* trigonal Ga2InN3 (space group P-3m1, #164), -1% [11-20] uniaxial strain: PET-OMat-S+D3(BJ) (machine-learned potential) atomic volume 11 Å³/atom
* Ta3TiVC5 (space group I4mm): PBE lattice parameter a 3.117 Å, c 21.97 Å, ρ 10.91 g/cm^3, average nearest-neighbor distance 2.164 Å, shortest center-to-vertex distance in the V coordination polyhedron 2.154 Å, largest V–ligand distance in the first coordination shell 2.204 Å
* epsilon-ZrH2 (space group I4/mmm): r2SCAN (remark: without LO-TO splitting) top zone-centre optical mode 1330 1/cm
* PrBiTe2Cl2 (space group P4mm), +1% uniaxial strain along [110], other dimensions held: PBE+D3(BJ) average nearest-neighbor distance 2.921 Å, shortest center-to-vertex distance in the Bi coordination polyhedron 2.940 Å, largest Bi–ligand distance in the first coordination shell 3.321 Å
* rhombohedral ordered Zn0.5Cd0.5GeO3 (space group R3, #146), at 10 GPa: PBEsol atomic volume 10 Å³/atom
* orthorhombic BaSrSnTiO6 (space group Pmmm, #47), +0.5% [001] uniaxial strain: PBEsol atomic volume 13 Å³/atom
* zinc-blende PbSe: r2SCAN (remark: doubtful: it includes the strain energy of another functional's geometry) energy relative to the rock-salt phase 246.0 meV atom⁻¹
* orthorhombic Cu3NbSe2S2 (space group Cmm2, #35), (001)-plane biaxial strain: +0.5%: r2SCAN electron effective mass m* 1.10 m₀
* rhombohedral ReSTe (space group R3m, #160), at 6 GPa: r2SCAN+rVV10 electronic density of states near the Fermi level (within about 0.2 eV) 0.643 states/eV per atom, mean Fermi speed 3.816 10⁵ m/s
* SnSiO4 (space group I41md): PBE mean electronic dielectric constant ε_∞ 4.071, direction-averaged n(0) 2.018, birefringence Δn (n_e − n_o) 0.083
* NaMnO2 (space group P-1), +1% uniaxial strain along [001], other dimensions held: PBE+U magnetic moment 0.0 Bohr magnetons per atom
* rhombohedral BaSc2HfO6 (space group R32, #155): PBEsol electron effective mass m* 0.50 m₀
* cubic Cs2MoNaF6 (space group Fm-3m, #225), (111)-plane biaxial strain: +2.4%: PET-OMat-S (machine-learned potential) (remark: without LO-TO splitting) top zone-centre optical mode 462 1/cm
* orthorhombic TiHf2NbO8 (space group Pmmm, #47), (100)-plane biaxial strain: +2.4%: PBEsol largest local magnetic moment (spin contribution) 0.239 μ_B, average in-plane stress (σ_xx + σ_yy)/2 (tensile > 0) 8.495 GPa
* monoclinic ordered In0.5Ga0.5P (space group Cm, #8), +1.5% [100] uniaxial strain: GFN1-xTB (tight binding) atomic volume 24 Å³/atom
* orthorhombic FeSbO4 (space group Cmmm, #65), +1.2% [010] uniaxial strain: MACE-MPA-0 (machine-learned potential) maximum phonon frequency at Γ (simulation cell) 646.8 1/cm, strain energy 1.025 meV atom⁻¹, uniaxial stress (+ tensile, − compressive) 2.335 GPa
* tetragonal Na4AgTl3 (space group P-4m2, #115): PBEsol frequency of the lowest Γ-point optical mode (negative values denote imaginary frequencies) 30.41 1/cm
* alpha-Ga2O3 (space group R-3c, #167), at 6 GPa: PET-MAD-S 1.6 (machine-learned potential) atomic volume 9 Å³/atom; vs lab value: Ga2O3 (C2/m) at ambient pressure: volume = 10.44 Å³/atom (273 K, diffraction)
* tetragonal LaTaO4 (space group P-4m2, #115): PBEsol E_f -3.0 eV/atom
* LaPbAlNbO6 (space group F-43m), at 10 GPa: PBE atomic volume 12 Å³/atom
* rock-salt NaF (space group Fm-3m, #225), (001)-plane biaxial strain: -1%: MACE-MPA-0 (machine-learned potential) strain energy 0.731 meV atom⁻¹, average in-plane stress (σ_xx + σ_yy)/2 (tensile > 0) -0.893 GPa
* PbSc2ZrO6 (space group R32): PBEsol E_f -2.9 eV/atom
* hexagonal SrZrSe3 (space group P6_3/mmc, #194): PET-OMAD-S (machine-learned potential) frequency of the lowest Γ-point optical mode (negative values denote imaginary frequencies) -67.76 1/cm
* PbSnSSe (space group R3m), -2% biaxial strain in the (0001) plane: LDA (VWN) calculated electronic band gap 0.0 eV